Computed values

ordered Ta₀.₅Nb₀.₅Ga₃ [Cmmm], 1/1 superlattice by PBE => mean atomic volume 16.1 Å³/atom
InGa2N2Sb [Imm2] by PW91 (remark: doubtful: it includes the strain energy of another functional's geometry) => formation energy 0.01 eV atom⁻¹
YAl₂SiGe [P3m1], 1/1 superlattice by PBEsol => formation energy -0.43 eV atom⁻¹
MnFeCo₂ [Immm] by PBE => mean atomic volume 11.6 Å³/atom
Mg₃AsP [P4̄2m], 2/2 superlattice by PBEsol => mean atomic volume 22.4 Å³/atom
LaZn2 [P6/mmm] by MACE-MPA-0 (machine-learned potential) => formation energy -0.36 eV atom⁻¹; vs observed: LaZn2 (Imma): formation enthalpy = -101.1 kJ/mol (powder, 298 K, solution calorimetry in liquid tin)
MoSe₂, two-dimensional (2D) nanosheet, 180°-twisted bilayer, Se-on-Mo stacking by LDA => interlayer binding energy E_b of the two sheets 0.222 J/m²
MoVTeSSe₂ [P3m1], 2/2 superlattice by rev-vdW-DF2 => crystal density 6.221 g/cm^3, average nearest-neighbour interatomic distance 2.507 Å, a-axis lattice constant 3.330 Å, c 25.82 Å, mean interatomic distance between sulfur and its 3 nearest neighbouring atoms 2.403 Å, mean interatomic distance between tellurium and its 3 nearest neighbouring atoms 2.705 Å
ordered AgGa₀.₅Al₀.₅S₂ [I4̄] by PBEsol => hole effective mass m_h* harmonically averaged over directions 0.516 m0
TiGaAl₂Sb₄ [P4̄m2] by PBE => formation energy -0.03 eV atom⁻¹
La₂MnCoSiGe [Pmm2], 1/1 superlattice by PBEsol => crystal density 6.949 g/cm^3, average nearest-neighbour interatomic distance 2.563 Å, a-axis lattice constant 4.103 Å, unit cell dimension b 4.105 Å, c 6.986 Å, mean interatomic distance between silicon and its 4 nearest neighbouring atoms 2.332 Å
1T-TiS₂ by r2SCAN+D3(BJ) => crystal density 3.261 g/cm^3, average nearest-neighbour interatomic distance 2.416 Å, a-axis lattice constant 3.404 Å, c 5.685 Å, mean interatomic distance between sulfur and its 3 nearest neighbouring atoms 2.416 Å; vs observed: density = 3.22 g/cm³ (approximate), a = 3.41, c = 5.69 Å (trigonal C6, 298 K)
WS₂, two-dimensional (2D) nanosheet, 2L, parallel, top-layer S over bottom-layer W by LDA (VWN) => calculated minimum vertical band gap 1.801 eV
TiMoSSe₂Te [Pm], 2/2 superlattice by rev-vdW-DF2 => D(E) averaged from about 0.4 eV below to about 0.4 eV above E_F 0.399 states/eV per atom
FeB-type ZrSi by PBE (remark: doubtful: it includes the strain energy of another functional's geometry) => formation energy -0.96 eV atom⁻¹; vs observed: formation enthalpy = -37 kcal/mol (FeB type, 298 K)
ordered Na₀.₅Li₀.₅Se [P6₃/mmc] by PBE => calculated electronic band gap 0.39 eV
Li₂Al₃Ag₃ [Pmmn], 2/2 superlattice by r2SCAN => mean interatomic distance between aluminum and its 12 nearest neighbouring atoms 2.805 Å
GeBi2Te4, sheet, two layers, parallel, Te over a deeper Te by PBE => E_vac − E_CBM 3.94 eV
Mn₃Fe₃SnGe [P6̄m2], 1/1 superlattice by MACE-MPA-0 (machine-learned potential) => bulk modulus K 89 GPa
Al₂AsBi [P4̄m2] by MACE-MPA-0 (machine-learned potential) => formation energy -0.13 eV atom⁻¹
ferroelectric LiNbO3 [R3c] by GLLB-SC (remark: doubtful) => electron band mass 1.28 m0
ordered SrZr₀.₅Ti₀.₅O₃ [P4/mmm], 2/2 superlattice by PBE0+D3(BJ) => calculated electronic band gap 4.06 eV
ScInGa2O6 [P-3m1], 1 + 1 superlattice by LDA => crystal density 5.976 g/cm^3, average nearest-neighbour interatomic distance 1.962 Å, a-axis lattice constant 3.283 Å, c 11.77 Å, mean interatomic distance between indium and its 6 nearest neighbouring atoms 2.169 Å, mean interatomic distance between scandium and its 6 nearest neighbouring atoms 2.123 Å
NbWS2Se2 [Pm], 1 + 1 superlattice by PBE+D3(BJ) => formation energy -0.87 eV atom⁻¹
PdPtAu2 [P-6m2], 1 + 1 superlattice by EAM (force field) => Voigt–Reuss–Hill shear modulus 37.31 GPa, VRH-averaged elastic modulus E 105.1 GPa, elastic constant C11 247.9 GPa, elastic constant C12 175.2 GPa, elastic constant C13 148.4 GPa, elastic constant C33 273.2 GPa
LiBiTiSnO6 [R3], 2 + 2 superlattice by PBEsol => mean atomic volume 11.9 Å³/atom
ZrTiSiGe [P21], 2 + 2 superlattice by PBE => crystal density 5.863 g/cm^3, average nearest-neighbour interatomic distance 2.573 Å, a-axis lattice constant 6.834 Å, unit cell dimension b 5.243 Å, c 7.582 Å, conventional-cell β 90.03 degrees
GeO₂ [I4₁/amd] by HSE06 => calculated electronic band gap 4.30 eV; vs observed: GeO2 (rutile, P42/mnm): band gap = 4.68 eV (10 K, optical absorption)
Cd2Sn2SSe2Te [Pmm2], 2 + 2 superlattice by r2SCAN => crystal density 6.267 g/cm^3, average nearest-neighbour interatomic distance 2.873 Å, a-axis lattice constant 4.185 Å, unit cell dimension b 5.947 Å, c 8.303 Å
InGaSSe, sheet, two layers, turned 180°, Se over S by PBE+D3(BJ) (remark: doubtful) => E_vac − E_CBM 4.66 eV
ordered Sn₀.₅Ge₀.₅Se₂ [I4̄] by r2SCAN+rVV10 (remark: doubtful: it includes the strain energy of another functional's geometry) => formation energy -0.33 eV atom⁻¹
ordered Zn₀.₂₅Cd₀.₂₅Hg₀.₅S [Pm], 2/2 superlattice by PW91 => hole effective mass m_h* harmonically averaged over directions 0.176 m0